DFT results

Crystal, Space group, System, Theory, Volume [A^3/atom], lab value
Ni₃Ti₂S₂ (nickel titanium sulfide), R3̄m, -, PBE, 13.6, -
Na2Te, Fm-3m, -, optB88-vdW, 32.2, volume = 32.42 Å³/atom (diffraction)
L12 ScAl3, Pm-3m, -, r2SCAN, 17.1, -
aluminum arsenide, -, at 2 GPa, GFN1-xTB (tight binding), 21.1, AlAs (F-43m) at ambient pressure: volume = 22.67 Å³/atom (diffraction)
H₂CdO₂, P3̄m1, -, PET-MAD-S 1.6+D3(BJ) (machine-learned potential), 9.8, H2CdO2 (Cm): volume = 9.85 Å³/atom (diffraction)
ScGaN2, R-3m, -1% biaxial strain in the (0001) plane, PET-OMAD-S (machine-learned potential), 10.1, -
rocksalt strontia, -, -, LDA, 16.3, volume = 17.18 Å³/atom (diffraction)
delta-titanium dihydride, Fm3̄m, at 4.5 GPa, SCAN, 6.9, TiH2 (Fm-3m) at ambient pressure: volume = 7.42 Å³/atom (diffraction)